Calculated properties

We ran HSE06@PBE on Ba2SrZr3O9 (space group P-3m1) and found that its calculated min. direct gap is 5.259 eV.
We ran GGA-PBEsol on Y3AlO6 (space group R3) (-1.6% biaxial strain in the (0001) plane) and found that its total energy per atom referenced to zero strain is 7.149 meV atom⁻¹ and its direction-averaged in-plane stress σip (positive for tension) is -5.603 GPa.
When ThGa (space group Pnma) is calculated with GGA-PBEsol, the mean atomic volume is 25 Å^3/atom. As measured, it has a volume of 25.58 Å³/atom (diffraction).
We ran SevenNet-0 (machine-learned potential) on MgZn4O5 (space group I-4m2) ((100) biaxial strain, ε = -4.5%) and found that its mean atomic volume is 12 Å^3/atom.
We ran GGA-PBEsol on yttrium orthoaluminate (space group R-3c) and found that its E_f is -3.4 eV/atom. As measured, YAlO3 (perovskite, Pnma) has a formation enthalpy of -1813.4 kJ/mol (298 K).
When In2PSb (space group P-4m2) (applied [100]–[001] shear of +2.4%) is calculated with GGA-PBEsol, the total energy per atom referenced to zero strain is 1.614 meV atom⁻¹ and the τ is 0.735 GPa.
When LaScAl2O6 (space group Fm-3m) is calculated with GGA-PBEsol, the bulk modulus K is 212 GPa.
We ran GGA-PBEsol on TaMoN2 (space group Imm2) (-1.2% uniaxial strain parallel to [010]) and found that its mean atomic volume is 10 Å^3/atom.
When lithium indium oxide (space group P4/nmm) is calculated with PBE+D3(BJ), the bulk modulus K is 111 GPa.
We ran PBE+U on Ni3AsO4F3 (space group R3) and found that its net spin moment is 0.0 μB/atom.
We ran GGA-PBEsol on Ta3Sn (space group Pm-3n) (-1.2% biaxial strain in the (001) plane) and found that its DOS within ~0.2 eV of EF is 1.109 states/eV per atom, its total energy per atom referenced to zero strain is 4.735 meV atom⁻¹ and its direction-averaged in-plane stress σip (positive for tension) is -4.042 GPa.
When silver thiogallate (space group Ama2) is calculated with PET-OMat-S (machine-learned potential), the mean atomic volume is 22 Å^3/atom. Experiment gives AgGaS2 (I-42d) a volume of 21.15 Å³/atom (diffraction).
When Li2AuCl3 (space group P-3m1) is calculated with r²SCAN+SOC (remark: doubtful: it includes the strain energy of another functional's geometry), the E_f is -1.3 eV/atom.
When ZB indium phosphide is calculated with SevenNet-0 (machine-learned potential), the bulk modulus K is 58 GPa. When it is measured, the bulk modulus is 71 GPa (cubic).
When TaMoC2 (space group P4/mmm) (in the unit cell of TaNbC2) is calculated with GGA-PBEsol, the DOS within ~0.2 eV of EF is 0.471 states/eV per atom, the avg. Fermi velocity vF is 6.767 10⁵ m/s, the G_VRH is 191.7 GPa, the Young's modulus E in the Hill approximation is 473.5 GPa, the elastic stiffness constant C11 is 538.9 GPa and the elastic stiffness constant C12 is 232.3 GPa.
We ran GGA-PBE on Pt3Pb2TeS (space group R3m) (remark: doubtful) and found that its lattice constant a is 6.310 Å, its lattice parameter c is 14.51 Å, its shortest Te–X distance (X in the first shell) is 2.600 Å and its maximum first-shell bond length around tellurium is 2.600 Å.